First-principles data

crystal	space group	case	theory	remark	average volume per atom [Å^3/atom]	observed
MgAlB2C2	No. 25	-	revTPSS	-	10.6	-
W2MoS5Se	No. 8	uniaxially strained by -2% along [010]	PET-MAD-S 1.6+D3(BJ) (machine-learned potential)	-	18.0	-
Pb2HfSnO6	No. 107	-	r2SCAN	-	13.9	-
Li18Sn5Si3	P3m1	-	PET-OMat-S (machine-learned potential)	-	17.5	-
ZrSnS4	P2/m	-	PBE+D3(BJ)	-	22.3	-
ScYO3	No. 161	uniaxially strained by -2.25% along [0001]	LDA	-	12.2	-
SnCdSSe	No. 6	(001) biaxial strain, ε = -1.5%	rev-vdW-DF2	-	23.7	-
zirconium silicate	No. 166	at 2 GPa	PET-OMat-S (machine-learned potential)	-	22.4	ZrSiO4 (I41/amd) at ambient pressure: volume 10.99 Å³/atom (diffraction)
Y2PTe2S	No. 164	at 4 GPa	PET-OMat-S (machine-learned potential)	-	23.3	-
Sc2InHf2N5	No. 166	uniaxially strained by -2% along [11-20]	PBE	-	13.0	-
Hg2BiBr	R-3m	at 6 GPa	PBE	-	27.0	-
ordered Hf0.5Zr0.5Se2	No. 12	(100) biaxial strain, ε = +1.5%	PBE+D3(BJ)	-	24.9	-
Hf3Pt	No. 194	-	SevenNet-0 (machine-learned potential)	-	20.0	-
BaSrZr2O6	No. 38	-	rigid-ion Morse (force field)	doubtful	14.6	-
NbRuB	No. 189	uniaxially strained by +1.5% along [11-20]	PET-OMat-S (machine-learned potential)	-	12.5	-
Sc2Hg3Sb4	P-43m	at 1 GPa	PBEsol	-	30.5	-